How well do first-principles methods describe ErNi10Si2 (P4/nmm)?

Lattice constant a
- calculated, GGA-PBE: 8.142 Å
- lab: 8.168 Å (diffraction)

Volume
- calculated, GGA-PBE: 11.88 Å³/atom
- calculated, r²SCAN: 11.58 Å³/atom
- lab: 11.95 Å³/atom (diffraction)

Lattice constant c
- calculated, GGA-PBE: 4.659 Å
- lab: 4.656 Å (diffraction)